Compound & Space group & Case & Theory & Remark & Result & measured \\
\hline
MgZn4S5 & R3m & (11-20) surface, 7.8 Å film & PBE & - & CBM depth below vacuum 3.53 eV & - \\
TiVO4 & Cmmm & (100) surface, 12.9 Å film & PBE & - & work function φ 5.64 eV & - \\
nickel monoaluminide(11-20) & R-3m, #166 & film thickness 5.4 Å & PBEsol & - & work function φ 4.35 eV & NiAl (CsCl structure (B2), Pm-3m): work function = 4.81 eV ((110) face, photoemission low-energy cutoff) \\
Ti6CN5 & Cmmm, #65 & neutral interstitial B (B_i), simulation box of 24 atoms & PBE & - & maximum atomic displacement in the host lattice 0.330 Å & - \\
ordered Sn0.25Ge0.75S0.25Se0.75 & Pm, #6 & neutral Se vacancy (V_Se) (site 3 of 3), 32-atom host supercell, chemical potentials taken from the elemental phases & LDA & doubtful: it includes the strain energy of another functional's geometry & E_f 2.68 eV & - \\
Rh2O3(III)-type indium sesquioxide & - & - & PBE & - & cell length a 5.584 Å; length of lattice vector b 5.775 Å; unit-cell parameter c 16.15 Å & - \\
Ti3Co3SiGe2 & P-6 & - & LDA (VWN) & doubtful: it includes the strain energy of another functional's geometry & mixing energy relative to TiCoGe and TiCoSi in the P-62m structure 4.480 meV per atom & - \\
cobalt difluoride(001) & P4_2/mnm, #136 & film thickness 6.4 Å & PBEsol & - & net magnetic moment μ 1.00 μB per atom & - \\
HgZn4Te5 & I-4 & - & r2SCAN & - & calculated largest energy gap near the Fermi level 1.265 eV; calculated energy separation between the highest filled and lowest empty states 1.265 eV & - \\
B6AsN5 & P31m & - & PBEsol & - & CBM effective mass 0.39 m_0 & - \\
Ge2CO2 & I-4m2, #119 & 2D sheet, 1-layer-thick film & r2SCAN+D3(BJ) & - & cleavage energy Ecl 0.45 J/m^2 & - \\
ordered Hg0.5Zn0.5Te(11-20) & R3m, #160 & film thickness 8.8 Å & LDA & - & average nearest-neighbor distance ⟨dNN⟩ 2.620 Å; geometric slab thickness excluding atomic radii 7.440 Å; minimum interatomic distance 2.561 Å & - \\